DFT results

Within DFT-r2SCAN, CsNdO2 in R-3m, #166 (P = 2 GPa) is found to have a frequency of the lowest Γ-point optical mode (negative values denote imaginary frequencies) of 49.75 cm^-1.

Within DFT-PBEsol, GeP2 in Pa-3, #205 (P = 8 GPa) is found to have a frequency of the lowest Γ-point optical mode (negative values denote imaginary frequencies) of 87.03 cm^-1.

Within HSE12, ZrCo2Sb2 in I4/mmm, #139 (remark: doubtful: it relaxed to a cell whose proportions differ from the given one's by over 8%) is found to have a frequency of the lowest Γ-point optical mode (negative values denote imaginary frequencies) of -259.6 cm^-1.

Sc2In2S in R-3m, #166 (ε = -1.5% along [11-20], all other strain components zero) was studied in PET-MAD-S 1.6 (machine-learned potential), where its frequency of the lowest Γ-point optical mode (negative values denote imaginary frequencies) equals 46.45 cm^-1.

Within MACE-MPA-0 (machine-learned potential), Rh3In4 in R-3m, #166 is found to have a frequency of the lowest Γ-point optical mode (negative values denote imaginary frequencies) of 73.12 cm^-1.

Within DFT-HSE06, Mg2ScAu in F-43m, #216 is found to have a frequency of the lowest Γ-point optical mode (negative values denote imaginary frequencies) of 108.8 cm^-1.

B2PSb in R3m, #160 (P = 8 GPa) was studied in DFT-r2SCAN, where its frequency of the lowest Γ-point optical mode (negative values denote imaginary frequencies) equals 153.0 cm^-1, its Tr(κ_L)/3 at 300 K equals 209.0 W m-1 K-1, its κ_ph(300 K) perpendicular to the c axis equals 228.9 W m-1 K-1, its κ_L along the c axis at 300 K equals 169.1 W m-1 K-1 and its mean κ_lat of the monoisotopic crystal at T = 300 K equals 268.9 W m-1 K-1.

Within MACE-MPA-0 (machine-learned potential), Cd2Sn4Se5Te in P3m1, #156 is found to have a frequency of the lowest Γ-point optical mode (negative values denote imaginary frequencies) of 23.96 cm^-1.

Within DFT-PBEsol, MgZn7SSe7 in P3m1, #156 is found to have a frequency of the lowest Γ-point optical mode (negative values denote imaginary frequencies) of 22.78 cm^-1.

Ge2N2O in Cmc21, #36 (ε = +3% along [010], all other strain components zero) was studied in DFT-r2SCAN, where its frequency of the lowest Γ-point optical mode (negative values denote imaginary frequencies) equals 143.5 cm^-1, its direction-averaged optical dielectric constant equals 3.832 and its n_avg (long-wavelength limit, mean over directions) equals 1.958. Measurements on Ge2N2O (phase not stated) find a refractive index of 1.8 (film, GeO2 layer nitrided by long ammonia anneal).

Within PET-OMAD-S (machine-learned potential), BiGaF6 in R-3, #148 (biaxially strained by +0.5% in the (11-20) plane) is found to have a frequency of the lowest Γ-point optical mode (negative values denote imaginary frequencies) of 92.23 cm^-1.

Within r2SCAN+D3(BJ), PtTe in R-3m, #166 (+2.4% uniaxial deformation along [1-100]) is found to have a frequency of the lowest Γ-point optical mode (negative values denote imaginary frequencies) of 86.86 cm^-1.

SrRu2O6 in P-31m (+2.25% shear strain between [1-100] and [0001]) was studied in PET-OMAD-S (machine-learned potential), where its frequency of the lowest Γ-point optical mode (negative values denote imaginary frequencies) equals 118.2 cm^-1.

Within DFT-PBEsol, NaAgAl2S4 in I-4, #82 (biaxially strained by -2% in the (001) plane) is found to have a frequency of the lowest Γ-point optical mode (negative values denote imaginary frequencies) of 54.16 cm^-1.

Within DFT-HSE06, Cs3Au2Br in Immm is found to have a frequency of the lowest Γ-point optical mode (negative values denote imaginary frequencies) of 26.58 cm^-1.

Within DFT-PBEsol, CaZrPd2 in P4/mmm, #123 is found to have a frequency of the lowest Γ-point optical mode (negative values denote imaginary frequencies) of 93.26 cm^-1.

Mg2GeO4 in Imma (at 8 GPa) was studied in DFT-r2SCAN, where its frequency of the lowest Γ-point optical mode (negative values denote imaginary frequencies) equals 164.4 cm^-1, its direction-averaged optical dielectric constant equals 3.137 and its n_avg (long-wavelength limit, mean over directions) equals 1.771. As measured, Mg2GeO4 (Fd-3m) at ambient pressure has a refractive index of 1.769 (powder, at 589 nm, grain immersion in white light).

Mg2Pb3S4Se in R3m, #160 was studied in DFT-r2SCAN, where its frequency of the lowest Γ-point optical mode (negative values denote imaginary frequencies) equals -25.36 cm^-1.

VCrNi8 in P4/m, #83 (biaxially strained by +1.2% in the (001) plane) was studied in DFT-r2SCAN, where its frequency of the lowest Γ-point optical mode (negative values denote imaginary frequencies) equals 154.4 cm^-1.

HfZr2C3 in P3m1, #156 was studied in SevenNet-l3i5 (machine-learned potential), where its frequency of the lowest Γ-point optical mode (negative values denote imaginary frequencies) equals 74.07 cm^-1.

Within DFT-r2SCAN, MgZn5SSe5 in Pm, #6 is found to have a frequency of the lowest Γ-point optical mode (negative values denote imaginary frequencies) of 49.50 cm^-1, a direction-averaged optical dielectric constant of 5.854 and a n_avg (long-wavelength limit, mean over directions) of 2.420.

WO3 in Pbcn, #60 was studied in CHGNet 0.3.0 (machine-learned potential), where its frequency of the lowest Γ-point optical mode (negative values denote imaginary frequencies) equals 47.54 cm^-1.

ordered Sn0.2Ge0.4Si0.4 in Cm, #8 was studied in DFT-PBEsol, where its frequency of the lowest Γ-point optical mode (negative values denote imaginary frequencies) equals 48.47 cm^-1.

Within HSE06+D3(BJ), P2OS2 in Cmc21, #36 is found to have a frequency of the lowest Γ-point optical mode (negative values denote imaginary frequencies) of 46.87 cm^-1.

Within MACE-MPA-0 (machine-learned potential), HfHgCu4 in F-43m, #216 is found to have a frequency of the lowest Γ-point optical mode (negative values denote imaginary frequencies) of 83.28 cm^-1.

ordered Sn0.5Ge0.5O2 in Pmmm, #47 (+1.5% uniaxial deformation along [100]) was studied in DFT-PBEsol, where its frequency of the lowest Γ-point optical mode (negative values denote imaginary frequencies) equals 90.56 cm^-1.

Within DFT-PBEsol, YAgAs in P-6m2, #187 is found to have a frequency of the lowest Γ-point optical mode (negative values denote imaginary frequencies) of 32.68 cm^-1.

Within PET-OMat-S (machine-learned potential), Sr2PtAu in P4/mmm, #123 is found to have a frequency of the lowest Γ-point optical mode (negative values denote imaginary frequencies) of 54.94 cm^-1.

Cd6BeS7 in R3m, #160 was studied in DFT-r2SCAN, where its frequency of the lowest Γ-point optical mode (negative values denote imaginary frequencies) equals 22.92 cm^-1, its direction-averaged optical dielectric constant equals 5.417 and its n_avg (long-wavelength limit, mean over directions) equals 2.327.

SrMgZnGa2 in I-4m2 (-0.75% biaxial strain in the (110) plane) was studied in DFT-HSE06, where its frequency of the lowest Γ-point optical mode (negative values denote imaginary frequencies) equals 91.82 cm^-1.

Within DFT-HSE06, B2 PdIn (+1.5% uniaxial deformation along [111]) is found to have a frequency of the lowest Γ-point optical mode (negative values denote imaginary frequencies) of 125.3 cm^-1.

Mg2AsSbO6 in R-3, #148 was studied in DFT-r2SCAN (remark: doubtful: two programs disagree under PBEsol), where its frequency of the lowest Γ-point optical mode (negative values denote imaginary frequencies) equals -168.9 cm^-1.